formula, space group, method, remark, result, observed
MnNi6AlH, F-43m, PBE, -, max. atomic moment 3.23 μ_B; magnetization 0.57 T; Fermi-level spin polarization magnitude 26 %; ferromagnetic stabilization energy relative to the lowest competing magnetic order 71 meV per magnetic atom, -
Co(ClO2)(ClO4)Cl, P-1, r2SCAN+U, the magnetic order is undecided, max. atomic moment 2.64 μ_B; magnetization 0.07 T; ferromagnetic stabilization energy relative to the lowest competing magnetic order -31 meV per magnetic atom, -
B20 FeGe, P213, r²SCAN, -, max. atomic moment 2.26 μ_B; magnetization 0.00 T; Fermi-level spin polarization magnitude 0.0 %; ferromagnetic stabilization energy relative to the lowest competing magnetic order -16 meV per magnetic atom, "ordered moment = 1 μB (for Fe), saturation moment per atom = 0.5 μB (B20, bulk, field-saturated helimagnet)"
Th2RuC2, I4/mmm, r²SCAN, -, max. atomic moment 0.83 μ_B; magnetization 0.00 T; Fermi-level spin polarization magnitude 0.0 %, -